Calculated properties

## In<sub>5</sub>BN<sub>4</sub>P<sub>2</sub> (P3m1, #156), (0001) biaxial strain, ε = -2%
SevenNet-0+D3(BJ) (machine-learned potential) results
volume per atom: 16.2 Å3/atom

## σ-Ta2Al (P42/mnm), at 5 GPa
DFT (r2SCAN) results
theoretical energy band gap: 0.00 eV
experiment: Ta2Al (P42/mnm) at ambient pressure: band gap = 0 eV (metallic, no gap)

## ordered GaP<sub>0.4</sub>As<sub>0.6</sub> (Cm, #8), +4.5% [100] uniaxial strain
GLLB-SC results
theoretical E<sub>g</sub>^dir: 1.206 eV
experiment: unstrained GaP0.4As0.6 (alloy, F-43m): band gap = 1.91 eV (300 K)

## ZnAlPS (R3m, #160)
DFT (r2SCAN) results
theoretical E<sub>g</sub>^dir: 2.616 eV

## ZrVSe<sub>4</sub> (Pc, #7), (001) biaxial strain, ε<sub>∥</sub> = -3.6%, ε<sub>⊥</sub> = 0
DFT-PBEsol results
density of states within about 0.4 eV of the Fermi energy: 0.383 states/eV per atom
spin polarisation of the electronic states near the Fermi level: 62.83 %
largest local spin magnetic moment μ<sub>spin</sub>: 1.063 μ_B
strain energy: 29.93 meV/atom
mean in-plane stress (negative in compression): -6.603 GPa

## Tl<sub>6</sub>Sb<sub>5</sub>Bi (P-4m2, #115), in the In<sub>6</sub>Sb<sub>5</sub>Bi lattice
PET-OMAD-S (machine-learned potential) results
C<sub>44</sub>: 21.41 GPa

## HfTiN2 (P4/mmm), +1.6% uniaxial strain along [110], other dimensions held
DFT (r2SCAN) results
remark: without LO-TO splitting
highest Γ-point phonon frequency: 565 cm⁻¹

## Na<sub>2</sub>V<sub>3</sub>Cl<sub>8</sub> (R-3m, #166)
SevenNet-0 (machine-learned potential) results
remark: not the ground state
lowest optical phonon frequency at Γ (imaginary shown as negative): 62.65 cm⁻¹